First-principles data

## HgZnSe2 (P3m1), +2% uniaxial strain along [0001], other dimensions held
MS2 results
remark: doubtful: the gap is so narrow that the bands may be crossed or inverted
computed smallest direct gap: 0.033 eV

## trigonal CrMoN$_2$ (P3m1, No. 156)
MACE-MPA-0 (machine-learned potential) results
atomic volume: 9.3 Å³/atom

## cubic ClY (F$\bar{4}$3m, No. 216)
rev-vdW-DF2 results
electronic density of states near the Fermi level (within about 0.2 eV): 1.224 states/eV per atom
Fermi velocity averaged over the Fermi surface: 2.230 10⁵ m/s
relative total energy (R$\bar{3}$m phase taken as zero): 520.7 meV per atom

## hexagonal BPt (P6$_3$/mmc, No. 194)
r2SCAN results
electronic density of states near the Fermi level (within about 0.2 eV): 0.368 states/eV per atom
Fermi velocity averaged over the Fermi surface: 6.280 10⁵ m/s

## trigonal ordered MoS$_{1.5}$Te$_{0.5}$ (P3m1, No. 156)
PBE+D3(BJ) results
computed E$_g$: 0.31 eV

## trigonal CoRu$_2$Si$_6$ (P$\bar{3}$m1, No. 164)
PBEsol results
heat of formation: -0.41 eV/atom

## InGaSbAs3 (P3m1)
PBE results
D$_{calc}$: 5.129 g cm⁻³
average distance from each atom to its closest neighbor: 2.628 angstrom
cell parameter a: 4.599 angstrom
c: 9.387 angstrom
average Sb-site bond length (4 nearest neighbors): 2.662 angstrom

## monoclinic N$_7$Ti$_4$Zr$_3$ (C2/m, No. 12), +1.6% strain applied along the [001] axis
PBE results
electronic density of states near the Fermi level (within about 0.4 eV): 0.403 states/eV per atom

## trigonal CN$_4$TaV$_4$ (P3m1, No. 156)
PBE results
electronic density of states near the Fermi level (within about 0.2 eV): 0.427 states/eV per atom

## HfNiSi2 (Pmn21), +1.5% biaxial strain in the (001) plane
LDA (VWN) results
computed E$_g$: 0.00 eV

## monoclinic LaLuO$_6$Y$_2$ (Pm, No. 6)
HSE06@PBE results
computed smallest direct gap: 5.957 eV

## tetragonal O$_6$SnSr$_2$Ti (I4/m, No. 87), at the lattice parameters of Sr$_2$HfSnO$_6$
PBEsol results
computed E$_g$: 2.60 eV

## rhombohedral Ba$_2$ClCuO$_2$ (R$\bar{3}$m, No. 166), biaxial ε$_∥$ = -1%, (0001) plane
PBEsol results
cell parameter a: 4.190 angstrom
c: 28.41 angstrom
D$_{calc}$: 4.678 g cm⁻³
average distance from each atom to its closest neighbor: 2.285 angstrom
shortest Cl–neighbor distance in the first coordination shell: 3.283 angstrom
distance from Cl to its farthest first-shell neighbor: 3.283 angstrom
experimental value: unstrained Ba2ClCuO2 (R-3m): a = 4.264, c = 28.57 Å (diffraction)

## hexagonal CoPd (P$\bar{6}$m2, No. 187)
MACE-MPA-0 (machine-learned potential) results
heat of formation: 0.10 eV/atom

## monoclinic GeP$_4$SiZn$_2$ (Pc, No. 7)
PBEsol results
orientationally averaged effective hole mass (harmonic average): 0.300 m0

## HfTiN2 (P-3m1)
PBEsol results
atomic volume: 10.8 Å³/atom